- chalcopyrite InLiS2: QSGW computed smallest direct gap 4.212 eV; vs expt.: InLiS2 (orthorhombic, Pna21): band gap = 3.57 eV (direct)
- NbTaSb2O10 [Amm2]: r2SCAN+D3(BJ) computed smallest direct gap 3.965 eV
- PoGa2S4 [I4/m], +3.6% biaxial strain parallel to (001): hybrid DFT (HSE06) computed smallest direct gap 2.735 eV
- PtSeO4 [I-4], same cell size and shape as PtSO4: WC computed smallest direct gap 1.469 eV
- ZnMg4S2Te3 [R3m]: r2SCAN+rVV10 computed smallest direct gap 1.891 eV
- ordered Ba0.5Sr0.5Te [R-3m]: hybrid DFT (HSE06) computed smallest direct gap 2.953 eV
- ZnSr3N2O [P4/mmm]: revM06 computed smallest direct gap 3.297 eV
- Zn3Ga3Si2TaO14 [P321]: mTASK computed smallest direct gap 4.913 eV
- Ga3InP3Sb [R3m], ε_biax = +1% in the (0001) plane, all other strains zero: r2SCANh computed smallest direct gap 0.419 eV
- InGaBP3 [P3m1], +0.5% biaxial strain in the (0001) plane: hybrid DFT (HSE06) computed smallest direct gap 0.875 eV, energy relative to the unstrained cell 0.507 meV/atom, mean in-plane stress, positive in tension 0.899 GPa
- CaO [Cmcm]: DFT (r2SCAN) computed smallest direct gap 3.959 eV; vs expt.: CaO (Fm-3m): smallest direct gap = 7.08 eV (assigned to Γ though others put the least direct gap at X, at an unstated temperature)
- CdMgGe2As4 [I-4], ε = +2% along [100], all other strain components zero: hybrid DFT (HSE06) computed smallest direct gap 0.877 eV, energy relative to the unstrained cell 2.857 meV/atom, uniaxial stress, positive in tension 1.816 GPa